According to optB86b-vdW, Nb6Mn4AgPd (I4/mmm, tetragonal) has a DOS within ~0.4 eV of EF of 0.755 states/eV per atom and a ΔE_mix vs. P4/mmm Nb3Mn2Pd and P4/mmm Nb3Mn2Ag of 3.711 meV per atom. At the GW (G0W0@r²SCAN) level, K2HfCl2I4 (C2/m, monoclinic) (+1.2% uniaxial strain along [001]) shows a calculated smallest valence-to-conduction band gap at the same k-point of 4.372 eV. At the r²SCAN+D3(BJ) level, ordered HgCl1.5I0.5 (Pmm2, orthorhombic) shows a calculated bandgap energy of 1.28 eV. Experiment gives BaV2O6 (C222) a = 8.48, b = 12.61, c = 7.92 Å (synchrotron powder X-ray diffraction, on the paper's own axes). At the HSE06 level, barium metavanadate (C222, orthorhombic) shows a unit cell dimension a of 8.469 Å, a b lattice parameter of 12.75 Å, a unit cell dimension c of 7.954 Å, a calculated density of 3.889 g cm⁻³, an average nearest-neighbor distance ⟨dNN⟩ of 1.784 Å and a mean Ba–neighbor distance (8 nearest neighbors) of 2.856 Å. At the PET-OMAD-S (machine-learned potential) level, YScSb2 (R-3m) shows a volume of 26.5 Å³/atom. According to SCAN, Ge2Si2C (R3m, rhombohedral) (-1.2% biaxial strain in the (0001) plane) has a DOS within ~0.2 eV of EF of 0.122 states/eV per atom. At the HSE06+D3(BJ) level, TiSnS3Te (P3m1) shows a calculated bandgap energy of 0.00 eV. As measured, Ca3WO6 (P21/c) has a formation enthalpy of -2933 kJ/mol (298 K). According to LDA, Ca3WO6 (C2/m) (remark: doubtful: it includes the strain energy of another functional's geometry) has a formation energy per atom of -3.16 eV atom⁻¹. At the AM05+SOC level, Ni3In (P63/mmc) (-2.4% uniaxial strain along [1-100]) shows a DOS within ~0.2 eV of EF of 1.168 states/eV per atom, a maximum site-projected spin moment of 0.189 Bohr magnetons and a largest magnitude of the atomic orbital moment μL of 0.015 Bohr magnetons. According to HSE03+SOC, Cs2KRbTe2 (P-4m2, tetragonal) has a min. optical phonon freq. at Γ (imag. as negative) of 34.48 cm^-1. According to GGA-PBEsol, BeMg3S2Se2 (R3m, rhombohedral) has a volume of 22.0 Å³/atom. At the HSE06+D3 level, carbon dioxide (R-3m, rhombohedral) (at 1.5 GPa) shows a calculated bandgap energy of 8.50 eV. At the r²SCAN level, Na2Li2SnO4 (C2/m, monoclinic) (+3% uniaxial strain along [100]) shows a unit cell dimension a of 11.27 Å, a b lattice parameter of 3.176 Å, a unit cell dimension c of 7.711 Å, a calculated density of 3.720 g cm⁻³, an average nearest-neighbor distance ⟨dNN⟩ of 2.041 Å and a shortest Sn–X distance (X in the first shell) of 2.044 Å. At the GGA-PBEsol level, barium trisulfide (Aea2, orthorhombic) (remark: doubtful) shows a static relative permittivity of 9.8. According to r²SCAN, In2Ga2PSb3 (P3m1, trigonal) (+1.6% uniaxial strain along [0001]) has an elastic strain energy of 2.424 meV per atom and a uniaxial stress (tension positive) of 1.625 GPa. According to GGA-PBEsol, ordered W0.5Mo0.5Ge2 (C2/m, monoclinic) has a DOS within ~0.2 eV of EF of 0.261 states/eV per atom. In experiments on unstrained MgAl2O4 (Fd-3m), the volume is 9.87 Å³/atom (diffraction). According to r²SCAN, normal spinel magnesium aluminium oxide (-1.2% uniaxial strain along [111]) has a volume of 9.4 Å³/atom. According to LDA, In2ZrF6 (P-3m1) (-2.4% biaxial strain in the (0001) plane) has an elastic strain energy of 3.483 meV per atom and a mean in-plane normal stress in the tension-positive convention of -1.161 GPa. According to GGA-PBEsol, YScGa2N4 (P4mm) has a min. optical phonon freq. at Γ (imag. as negative) of -222.3 cm^-1. When MgSiO3 (R-3) is measured, the highest zone-centre phonon is 802 cm⁻¹ (powder, 293 K, Raman spectroscopy). At the GGA-PBEsol level, MgSiO3 (R32) (remark: without LO-TO splitting) shows an ω_max(Γ) of 817 cm^-1. According to r²SCAN, PtPd2Au (P4/mmm, tetragonal) (on the lattice of PtPd2Cu) has a DOS within ~0.2 eV of EF of 1.046 states/eV per atom, a Fermi-surface average of vF of 3.800 10⁵ m/s, a directionally averaged bare plasma frequency of 7.451 eV, a ħω_p,ab of 7.521 eV, a bare c-axis plasma frequency ωp,c of 7.310 eV and a direction-averaged ρλ of 5.722 10⁻¹⁶ Ω m². According to r²SCAN, NiCuTe (F-43m, cubic) has a volume of 16.5 Å³/atom. At the LDA level, V7Cr (I4/mmm) (+3% biaxial strain in the (001) plane) shows a calculated bandgap energy of 0.00 eV. According to HSE06, LuHgOS (Cmme) has a calculated bandgap energy of 0.00 eV.